[r²SCAN] CaCu2O3 [Pmmn, no. 59], -1.5% strain applied along the [100] axis: a = 4.013 Å, length of lattice vector b = 10.31 Å, length of lattice vector c = 3.520 Å, mass density = 4.906 g/cc, ⟨dNN⟩ = 1.932 Å, shortest bond length from Cu to its first coordination sphere = 1.861 Å [expt.: CaCu2O3 (orthorhombic buckled two-leg ladder, Pmmn): a = 9.949 Å (10 K, Pmmn setting, neutron powder diffraction, on the paper's own axes)]
[r²SCAN] NiPtBi3 [P2_1/m, no. 11], -0.75% strain applied along the [001] axis: a = 7.575 Å, length of lattice vector b = 4.114 Å, length of lattice vector c = 7.579 Å, mass density = 12.46 g/cc, ⟨dNN⟩ = 2.738 Å, shortest bond length from Ni to its first coordination sphere = 2.592 Å
[r²SCAN] KGaBr6 [P1]: a = 6.338 Å, length of lattice vector b = 6.633 Å, length of lattice vector c = 7.366 Å, mass density = 3.248 g/cc, ⟨dNN⟩ = 2.498 Å, shortest bond length from K to its first coordination sphere = 3.435 Å
[r2SCAN+D3(BJ)] C8H18N2Te4 [C2/m, no. 12]: a = 15.95 Å, length of lattice vector b = 7.488 Å, length of lattice vector c = 7.424 Å, mass density = 2.449 g/cc, ⟨dNN⟩ = 1.229 Å, conventional unit-cell parameter β = 93.30 deg
[GGA-PBEsol] hexagonal La2O3 [P-3m1], +2% biaxial strain in the (11-20) plane: a = 3.945 Å, length of lattice vector c = 6.157 Å, mass density = 6.654 g/cc, ⟨dNN⟩ = 2.420 Å, shortest bond length from O to its first coordination sphere = 2.352 Å, distance from O to its farthest first-shell neighbor = 2.785 Å [expt.: unstrained La2O3 (hexagonal La2O3 type, P-3m1): a = 3.93, c = 6.12 Å (X-ray diffraction); unstrained La2O3 (hexagonal, P-3m1): density 6.51 g/cm³ (X-ray)]
[r²SCAN] IrGa2O6 [Pnnm, no. 58], +2% strain applied along the [100] axis: a = 4.591 Å, length of lattice vector b = 5.152 Å, length of lattice vector c = 8.309 Å, mass density = 7.228 g/cc, ⟨dNN⟩ = 1.933 Å, shortest bond length from Ir to its first coordination sphere = 1.926 Å
[GGA-PBEsol] Cr2O3 [Immm], spins parallel: a = 2.893 Å, length of lattice vector b = 3.872 Å, length of lattice vector c = 9.073 Å, mass density = 4.966 g/cc, ⟨dNN⟩ = 1.968 Å [expt.: Cr2O3 (R-3c): density 5.22 g/cm³ (296 K, bulk)]
[GGA-PBEsol] LiNbO3-type ZnTiO3 [R3c]: a = 5.078 Å, length of lattice vector c = 13.73 Å, mass density = 5.239 g/cc, ⟨dNN⟩ = 1.892 Å [expt.: a = 5.095, c = 13.718 Å (powder X-ray diffraction); ZnTiO3 (R-3): density 5.16 g/cm³]
[r²SCAN] Ga5AlP2As4 [Pmm2]: a = 3.957 Å, length of lattice vector b = 3.957 Å, length of lattice vector c = 16.78 Å, mass density = 4.659 g/cc, ⟨dNN⟩ = 2.413 Å, shortest bond length from Ga to its first coordination sphere = 2.385 Å
[r²SCAN] TaWMo4CuIr [Pmm2], +1% biaxial strain in the (010) plane: a = 4.980 Å, length of lattice vector b = 4.922 Å, length of lattice vector c = 5.076 Å, mass density = 13.40 g/cc, ⟨dNN⟩ = 2.548 Å, shortest bond length from Cu to its first coordination sphere = 2.755 Å
[r²SCAN] Cu3ZnAl2 [Imma, no. 74], under biaxial strain of -1.2% in the (001) plane: a = 4.083 Å, length of lattice vector b = 5.879 Å, length of lattice vector c = 12.49 Å, mass density = 6.867 g/cc, ⟨dNN⟩ = 2.511 Å, shortest bond length from Zn to its first coordination sphere = 2.528 Å
[r²SCAN] Cd2Hg3S2Te3 [Imm2], at 1.5 GPa: a = 4.112 Å, length of lattice vector b = 5.791 Å, length of lattice vector c = 20.89 Å, mass density = 8.503 g/cc, ⟨dNN⟩ = 2.812 Å, shortest bond length from Hg to its first coordination sphere = 2.752 Å